Sn<sub>2</sub>Ge<sub>5</sub>Se<sub>7</sub> (R-3m), +3% biaxial strain in the (0001) plane, other dimensions held by GGA-PBEsol => energy difference ΔE with respect to the unstrained lattice 16.54 meV atom⁻¹, average in-plane normal stress (+ tensile, − compressive) 3.744 GPa
MgZn<sub>2</sub>SeTe<sub>2</sub> (P3m1) by GGA-PBEsol => Debye temperature derived from elastic moduli 218.6 K
BS (boron monosulfide) (Fmm2) by vdW-DF-C09 => volume 14 Å3/atom
ordered Hf<sub>0.5</sub>Ti<sub>0.5</sub>Te<sub>2</sub> (P2/c) by v2-sregTM => calculated bandgap 0.0 eV
Ba<sub>4</sub>Pt<sub>2</sub>AuZn (P-6m2) by GGA-PBEsol => calculated bandgap 0.0 eV
Ni<sub>4</sub>B (R-3m) by MS-B86bl => magnetization M 0.2 μB per atom
C<sub>5</sub>FeO<sub>5</sub> (C2/c) by HSE06+D3 => lattice parameter along the a axis 11.73 angstrom, lattice parameter b 6.743 angstrom, lattice constant c 9.303 angstrom, calculated density 1.860 g/cc, average nearest-neighbour interatomic distance 1.202 angstrom, interaxial angle β in the conventional cell 108.1 °; vs observed: a = 11.71, b = 6.8, c = 9.28 Å (X-ray diffraction, on the paper's own axes)
YAuAg (I4mm) by OFR2 => N(E) within ~0.2 eV of E<sub>F</sub> 0.367 states/eV per atom, Fermi-surface average of v<sub>F</sub> 6.230 10⁵ m/s